First-principles data

## ordered Zn2Sn0.5Si0.5O4 (P3m1)
rigid-ion Morse (force field) results
cell volume per atom: 11.4 Å^3/atom

## CoPd3 (P6_3/mmc)
PBEsol results
cell volume per atom: 13.8 Å^3/atom

## VCr7 (I4/mmm)
r²SCAN+rVV10 results
cell volume per atom: 11.4 Å^3/atom

## 3R-Ta2CS2 (R-3m), +3% biaxial strain in the (0001) plane
rVV10 results
cell volume per atom: 17.0 Å^3/atom

## CsCl-type MnPd, biaxially strained by -1.2% in the (001) plane
OFR2 results
remark: not the ground state
cell volume per atom: 14.7 Å^3/atom
experiment: unstrained MnPd (Pm-3m): volume 15.63 Å³/atom (diffraction)

## RhCo5Ni4 (P3m1)
r²SCAN results
cell volume per atom: 11.1 Å^3/atom

## LaZn4Ga2 (Cmmm), external pressure of 20 GPa
HSE06 results
cell volume per atom: 15.4 Å^3/atom

## Fr3CsBrCl3 (Amm2)
HSE06 results
cell volume per atom: 47.1 Å^3/atom

## Hf3MoC3N (Amm2)
r²SCAN results
cell volume per atom: 11.7 Å^3/atom

## ordered Ag3OCl0.5Br0.5 (Cmmm)
MACE-MPA-0 (machine-learned potential) results
remark: doubtful
cell volume per atom: 18.7 Å^3/atom

## MgFe2O3 (C2/m)
PBEsol results
cell volume per atom: 9.5 Å^3/atom

## Ti3NbFe2 (P4/mmm)
r²SCAN+rVV10 results
cell volume per atom: 14.2 Å^3/atom

## BaLaFeBiO6 (Cm)
PBEsol results
cell volume per atom: 14.0 Å^3/atom

## Ta3Zr2Fe2 (C2/m), +1.2% biaxial strain in the (001) plane
r²SCAN results
cell volume per atom: 17.5 Å^3/atom

## MgZn5SeTe5 (P3m1)
PET-OMat-S (machine-learned potential) results
cell volume per atom: 29.2 Å^3/atom

## Co2PtNi2Al5 (I4mm)
PBEsol results
cell volume per atom: 12.1 Å^3/atom

## Sc3YN2 (P6_3/mmc), biaxially strained by +1.2% in the (0001) plane
r²SCAN results
cell volume per atom: 17.2 Å^3/atom

## ordered CaMgSi0.5Ge0.5 (Pmc2_1)
MACE-MPA-0 (machine-learned potential) results
cell volume per atom: 23.1 Å^3/atom

## PtCo2GeSi2 (Amm2)
PET-OMat-S (machine-learned potential) results
cell volume per atom: 14.1 Å^3/atom

## HgMn6S7 (I-4m2)
r²SCAN results
cell volume per atom: 22.9 Å^3/atom

## Ti5Te4 (I4/m), uniaxial strain ∥ [110]: -3%
PBEsol results
cell volume per atom: 20.4 Å^3/atom
experiment: unstrained Ti5Te4 (I4/m): volume 21.65 Å³/atom (diffraction)

## C15 ScNi2
PBEsol results
cell volume per atom: 13.2 Å^3/atom
experiment: volume 13.72 Å³/atom (diffraction)

## NpCr2Ge2 (I4/mmm)
HSE06 results
cell volume per atom: 18.6 Å^3/atom

## Zn2Sn2GeO8 (C2/m)
MACE-MPA-0+D3(BJ) (machine-learned potential) results
cell volume per atom: 12.4 Å^3/atom

## CoFe7B4 (Amm2), external pressure of 3 GPa
PBEsol results
cell volume per atom: 8.5 Å^3/atom

## CuSi (F-43m)
PBEsol+D3(BJ) results
cell volume per atom: 17.7 Å^3/atom

## Mo4RuPt2Ni (Amm2)
MACE-MPA-0 (machine-learned potential) results
cell volume per atom: 14.6 Å^3/atom

## Ti2Nb5 (R-3m)
PBEsol results
cell volume per atom: 17.2 Å^3/atom

## Zn4O3S (I-42m)
MACE-MPA-0 (machine-learned potential) results
cell volume per atom: 13.9 Å^3/atom

## Y4Sc3 (I4/mmm)
PET-OMat-S (machine-learned potential) results
cell volume per atom: 29.0 Å^3/atom

## Si2CGe (Cmm2), +3% uniaxial strain along [001]
r²SCAN results
cell volume per atom: 15.3 Å^3/atom

## GeSb4Se7 (P-3m1), at 8 GPa
vdW-DF-cx results
cell volume per atom: 23.5 Å^3/atom